First-principles data

trigonal ScCu2TlP2 [P-3m1]
functional: r2SCAN
volume: 18.5 Å³/atom

orthorhombic Ba2O(CO3) [Fmm2]
functional: r2SCAN
volume: 16.9 Å³/atom

tetragonal Ba3Mg2 [P4/mbm]
functional: PBEsol
volume: 45.1 Å³/atom

β-gallium(III) oxide
functional: r2SCAN
volume: 10.5 Å³/atom
measured: volume = 10.44 Å³/atom (273 K, diffraction)

hexagonal LaNi2Ga3 [P6/mmm]
functional: r2SCAN
volume: 16.5 Å³/atom